First-principles data

| formula | space group | case | functional | remark | result | expt. |
|---|---|---|---|---|---|---|
| TiW3O8 (titanium tungsten oxide) | P2/m | - | revTPSS | doubtful: it includes the strain energy of another functional's geometry | formation enthalpy -2.04 eV/atom | - |
| rhombohedral BiFeO3 | R3c | - | optB86b-vdW | - | calculated energy band gap 0.95 eV | - |
| 2H-aluminum nitride | - | +2% uniaxial strain along [0001] | GGA-PBEsol | - | calculated energy band gap 4.08 eV | unstrained AlN (P63mc): band gap = 6.28 eV |
| Br2InN2Nb | - | two-dimensional crystal | TPSS | doubtful | CBM depth below vacuum 4.65 eV | - |
| BGa2N2Sb | P3m1 | - | r²SCAN+rVV10 | - | calculated energy band gap 0.00 eV | - |
| B2 HgMn | - | +3% biaxial strain in the (111) plane | r²SCAN+rVV10 | - | calculated energy band gap 0.00 eV | unstrained HgMn (Pm-3m): band gap = 0 eV (metallic, no gap) |
| rock salt zirconium nitride | Fm-3m | - | GGA-PBE | - | V/N 12.1 A^3/atom | volume = 11.99 Å³/atom (diffraction) |
| lithium metathioborate | P3m1 | -1% uniaxial strain along [0001] | GGA-PBEsol | doubtful: the k-points may have missed a band edge, or a crossing of bands | me* 0.40 mₑ | - |
| CdHgZn2S4 (cadmium mercury zinc sulfide) | P3m1 | +2.4% biaxial strain in the (0001) plane, other dimensions held | Stillinger-Weber (force field) | without LO-TO splitting | highest-frequency Γ mode without LO–TO splitting 424 cm^-1 | - |
| Al3InP4 (aluminum indium phosphide) | Amm2 | - | GW (G0W0 from PBEsol) | - | calculated minimum direct band gap 2.131 eV | - |
| Hf2I3P3 | Pm | +1.6% biaxial strain in the (001) plane, other dimensions held | GGA-PBE | - | calculated energy band gap 0.00 eV | - |
| TaNbO5 (tantalum niobium oxide) | Pmc2_1 | -3% uniaxial strain along [100] | GGA-PBEsol | - | me* 0.63 mₑ | - |